With PBE, we obtain for sphalerite ZnSe (-1.2% uniaxial strain along [110]) an effective mass of electrons of 0.09 m0. As measured, unstrained ZnSe (F-43m) has an electron mass of 0.14 m_e (298 K).
Calculations on GeSi₂ (space group P3̄m1, #164) with r2SCAN yield a calculated band-gap energy of 0.8 eV.
With PBE0, we obtain for cubic perovskite CaSnO3 (space group Pm-3m) (at 4 GPa) a calculated band-gap energy of 4.1 eV. Measurements on CaSnO3 (Pnma) at ambient pressure find an optical gap of 4.44 eV (at an unstated temperature).
Calculations on a sheet of Ge2PBr (-1% biaxial strain in its plane) with PBEsol yield a hole effective mass m_h* harmonically averaged over directions of 0.318 m0, an E_strain of 1.258 meV/atom and an average in-plane stress (tensile positive) of -0.971 N/m.